TlAuCl4 (C2/c): calculated and measured properties

### Volume
| source | value | notes |
|---|---|---|
| r2SCAN+rVV10 | 27.05 Å³/atom | calculated |
| optB86b-vdW | 27.52 Å³/atom | calculated |
| expt. | 28.26 Å³/atom | diffraction |